Calculated properties

Calculations on ScY3Ag2 (space group P4/mmm) with MACE-MPA-0 (machine-learned potential) yield a lowest optical phonon frequency at Γ (imaginary shown as negative) of 59.44 cm-1. Calculations on ordered AlP0.8Sb0.2 (space group R3m) with PBEsol yield an E_f of -0.44 eV per atom. Calculations on Sr5Al (space group R32) (on the lattice of Sr5Mg) with r2SCAN (remark: doubtful: the average over energy may be far from the value at the Fermi level itself, and can even change the other way) yield a density of states within about 0.2 eV of the Fermi energy of 1.175 states/eV per atom. Calculations on ordered Hg0.4Zn0.6S0.6Se0.4 (space group R3m) with r2SCAN+rVV10+SOC yield a mean atomic volume of 22.7 Å³/atom. With PBEsol, we obtain for Zr2O (space group P-31m) an E_f of -1.93 eV per atom. Calculations on TiCo2Sn (space group I4/mmm) with PBEsol yield a mean atomic volume of 13.5 Å³/atom. In experiments on TiCo2Sn (Fm-3m), the volume is 13.96 Å³/atom (diffraction). With r2SCAN+D4, we obtain for Cs3RbAuBr3 (space group Amm2) an E_f of -1.66 eV per atom. Calculations on CsFeF6 (space group R-3m) with PBEsol+U yield a lowest optical phonon frequency at Γ (imaginary shown as negative) of -53.68 cm-1. Calculations on Al6P2AsSb3 (space group P3m1) with PET-OMat-S (machine-learned potential) yield a mean atomic volume of 25.8 Å³/atom. With PBEsol, we obtain for Sn2Hg2ZnS5 (space group I-4m2) (remark: doubtful: the gap is so narrow that the bands may be crossed or inverted) a calculated minimum direct band gap of 0.642 eV. With PBEsol+D3, we obtain for ordered HgGe0.5Si0.5As2 (space group I-4) (-1% uniaxial strain along [001]) an E(ε) − E(0) of 0.356 meV atom⁻¹ and a uniaxial normal stress (compression negative) of -0.447 GPa. Calculations on AgCuHgSnTe4 (space group I-4) (at 6 GPa) with PET-OMAD-S (machine-learned potential) (remark: without LO-TO splitting) yield an ω_max(Γ) of 227 cm-1.